Computed values

Compound, Symmetry, System, Functional, Volume [Å³ per atom], measured
In2GaAlN4, "P3m1, #156", external pressure of 6 GPa, GFN1-xTB (tight binding), 14.0, -
hexagonal BaTiO3, P63/mmc, -2% biaxial strain in the (0001) plane, rigid-ion Morse (force field), 12.9, "unstrained BaTiO3 (P63/mmc): volume 13.21 Å³/atom (296 K, diffraction)"
NbOs2Al, Fm-3m, -, DFT (PBE), 15.0, -
Rb2CdSe2O6, "R-3m, #166", -, DFT-LDA, 16.2, "volume 17.07 Å³/atom (298 K, diffraction)"
TaNbC2, R-3m, at 1.5 GPa, r2SCAN meta-GGA, 11.1, -
LiFeO2, "R-3m, #166", -, DFT (PBEsol), 7.9, -
HfN, P63/mmc, started as NiAs type, DFT (PBE), 12.1, HfN (Fm-3m): volume 11.53 Å³/atom (diffraction)
CoNi4Si10, I4/m, -, PET-OMat-S (machine-learned potential), 13.1, -
ordered Hg0.5Zn0.5S, "P6_3mc, #186", -, PET-OMAD-S (machine-learned potential), 22.1, -
β-tin Ge, I41/amd, -, revPBE+D3(BJ), 18.2, Ge (Fd-3m): volume 22.63 Å³/atom (diffraction)
ZrSi2O6, "C222, #21", external pressure of 4.5 GPa, DFT (PBEsol), 16.5, -
ferruccite (NaBF4), -, -, DFT (PBE), 12.6, volume 12.11 Å³/atom (diffraction)
SiWO5, "Pmmm, #47", external pressure of 8 GPa, DFT (PBEsol), 11.2, -
CoPtCu, "P3m1, #156", -, PET-OMat-S (machine-learned potential), 13.1, -
SnZrTi2O8, "Pmm2, #25", -, SevenNet-0 (machine-learned potential), 11.1, -
GeSn5N8, Pm, -, DFT (PBE), 16.2, -
orthorhombic MgGeN2, Pna21, -2.25% biaxial strain in the (001) plane, PET-OMAD-S (machine-learned potential), 11.4, -
HfNbZrTiO8, I-4, +3.6% biaxial strain in the (001) plane, DFT (PBE), 11.7, -
cubic KMnF3, -, AFM stacking of FM (111) layers, DFT (PBEsol), 14.4, "KMnF3 (Pm-3m): volume 14.68 Å³/atom (240 K, diffraction)"
Al6N5As, Cm, -, DFT (PBEsol), 12.0, -
Cd2CrO4, "I4/mmm, #139", external pressure of 5 GPa, DFT (PBE), 11.6, -
W3GeSi5, Imm2, +0.8% biaxial strain in the (001) plane, PET-MAD-S 1.6 (machine-learned potential), 13.8, -
ordered CdS0.5Se0.5, "R-3m, #166", -, optB88-vdW, 22.6, -
BaMgTi2O6, Pmm2, -, MACE-MPA-0+D3(BJ) (machine-learned potential), 13.2, -